GGA-PBEsol predicts that Au6GaAlF12 [R-3m] (under an applied pressure of 10 GPa) has a lattice constant a of 6.204 Å, a c lattice constant of 22.85 Å, a density ρ of 9.855 g cm⁻³, an average nearest-neighbor distance ⟨d_NN⟩ of 1.991 Å, a distance from gallium to the closest atom in its first coordination shell of 1.869 Å and a maximum distance from Ga to its first-shell neighbors of 1.869 Å.
SevenNet-l3i5 (machine-learned potential) gives ordered Mg0.5Cd0.5Te [P-4m2] (-2.4% [001] uniaxial strain) (remark: without LO-TO splitting) a highest Γ-point phonon frequency of 227 cm^-1.
r²SCAN gives ordered Mg0.5Zn0.5O [R3m] a mean atomic volume of 12 A^3/atom.
GGA-PBEsol predicts that HgMnTe2 [Cm] has a calculated energy band gap of 0.3 eV.
HSEsol gives Ca6SnGeO2 [P4/mmm] (ordered, space group P4/mmm, 33% unlike pairs) (remark: doubtful: it includes the strain energy of another functional's geometry) an energy difference ΔE with respect to the Fm-3m ordered configuration of -3.700 meV per atom.
GGA-PBE predicts that ordered Ge0.125Si0.875 [P-4m2] ((001) in-plane biaxial strain of -1%) has an average electron effective mass of 0.38 m₀.
PET-MAD-S 1.6 (machine-learned potential) predicts that ordered Mg0.5Zn0.5Se [P3m1] has a bulk modulus B_0 of 53 GPa.
GGA-PBE gives NbVO5 [Cc] a mean atomic volume of 12 A^3/atom.
DFT-LDA gives hexagonal Ge2Sb2Te5 [P-3m1] (remark: without LO-TO splitting) a highest Γ-point phonon frequency of 171 cm^-1. Experimentally, Ge2Sb2Te5 (alloy, P-3m1) has a highest zone-centre phonon of 173.4 cm⁻¹ (Raman scattering at 633 nm).
DFT-LDA gives ordered Ge2.5Si0.5N4 [R-3m] (-2.4% [1-100] uniaxial strain) a mean atomic volume of 9 A^3/atom.
r²SCAN gives FeCo2As2O9 [I4cm] a calculated lowest unoccupied minus highest occupied band energy on the Brillouin-zone sampling grid (can exceed the band gap, 0 if smaller than 0.1 eV) of 0.00 eV.
GGA-PBEsol predicts that PbSnTe2 [Pmma] ((001) in-plane biaxial strain of +1%) has a mean atomic volume of 33 A^3/atom.